## LiBeP (P4/nmm)
HSE06 with spin-orbit coupling where it matters, averaged at 300 K, over all directions results
mean hole mass in HSE06: 0.394 mₑ

## ZnInGaO4 (R3m)
HSE06 with spin-orbit coupling where it matters, at 300 K results
density-of-states mass of the electrons in HSE06: 0.25 mₑ

## Rb2Ag2SnTe4 (Fmm2)
r2SCAN+rVV10 results
bulk modulus: 24 GPa

## Ge2S (Cmcm)
optB86b-vdW results
volume: 23.3 Å³/atom

## SnO2 (P3_121)
HSE06 hybrid DFT results
electronic permittivity: 2.96
lowest optical vibration at Γ: 97 cm⁻¹
highest vibration at Γ, with the longitudinal shift: 855 cm⁻¹
observed: SnO2 (P42/mnm): electronic permittivity = 4.05 (average over crystal directions)

## Li2CuSb (F-43m), (110) surface
r2SCAN+rVV10 results
surface energy: 0.72 J/m2

## Bi3ScS6 (P2_1/m), temperature: 300
Boltzmann equation in r2SCAN+rVV10 results
mean lattice thermal conductivity at 300 K by the Boltzmann equation in r2SCAN: 1.22 W/(m K)
lattice thermal conductivity in its worst direction at 300 K by the Boltzmann equation in r2SCAN: 0.61 W/(m K)
ratio of the best direction's lattice thermal conductivity to the worst's at 300 K by the Boltzmann equation in r2SCAN: 3.17
mean width of the phonons, as a share of their frequency, at 300 K by the Boltzmann equation in r2SCAN: 3.70 %
share of the lattice thermal conductivity that is tunnelling between modes at 300 K by the Boltzmann equation in r2SCAN: 24.00 %

## Li8GeO6 (P6_3cm)
HSE06 hybrid DFT results
computed band gap: 5.50 eV

## Na3Ag (Pmmn)
r2SCAN meta-GGA results
bulk modulus: 15 GPa

## Hf3AlO (Cmcm)
DFT (PBEsol) results
bulk modulus: 158 GPa

## HgBeSe2 (I-42d), temperature: 300, carriers: holes, doping: 19
r2SCAN meta-GGA results
polar phonon's effective energy: 16 meV
longitudinal modulus, as AMSET was given it: 103 GPa

## SnTe5 (P2/m)
r2SCAN+rVV10 results
volume: 32.2 Å³/atom